Simulation summary

crystal	space group	case	theory	remark	result	measured
AlScYN3	Amm2	-	PBE	doubtful: it includes the strain energy of another functional's geometry	heat of formation -1.37 eV/atom	-
In6Se7	P21/m	under uniaxial strain of +1.6% in the [010] direction, other dimensions fixed	r2SCAN	-	average nearest-neighbour interatomic distance 2.730 Å; shortest Se–neighbor distance in the first coordination shell 2.649 Å; maximum distance from Se to its first-shell neighbors 3.166 Å	-
MoZr2HfSi4	Pmmm	-	PET-OMAD-S (machine-learned potential)	-	min. optical phonon freq. at Γ (imag. as negative) -116.3 cm⁻¹	-
AlBNP	P3m1	-2% biaxial strain in the (0001) plane	PBE	-	min. optical phonon freq. at Γ (imag. as negative) 186.0 cm⁻¹	-
AlOs2Ta	Fm-3m	-	PBEsol	-	calculated energy band gap 0.00 eV	-
Nb2TaN3	Immm	-	PBE	-	near-Fermi-level density of states (DOS, window half-width ≈ 0.2 eV) 0.461 states/eV per atom	-
Ag2Li	Fd-3m	-2% equibiaxial strain in (001)	PBE	-	average volume per atom 19.5 A^3/atom	-
ordered Hf0.75Zr0.25N	Imm2	uniaxially strained by -1% along [010]	r2SCAN	-	maximum distance from Hf to its first-shell neighbors 2.267 Å; ⟨ε⊥⟩ 0.183 %	-
Ga2TeSe	P3m1	at 4 GPa	HSE06@PBE	-	calculated energy band gap 0.85 eV	GaTe0.5Se0.5 (alloy, monoclinic, C2/m): band gap = 1.8 eV (nanostructure, photoluminescence)
ordered SnS0.5Se0.5	Amm2	-	r²SCAN+rVV10	doubtful	calculated direct band gap 1.110 eV	-
AgCo2Rh	P3m1	-	AM05	-	near-Fermi-level density of states (DOS, window half-width ≈ 0.2 eV) 0.807 states/eV per atom; average Fermi velocity 3.659 10⁵ m/s; near-EF spin polarization -20.60 %; largest local magnetic moment (spin contribution) 1.734 Bohr magnetons	-
Ba2ScTaO6	P4/mmm	-	SevenNet-0 (machine-learned potential)	-	K0 140 GPa	-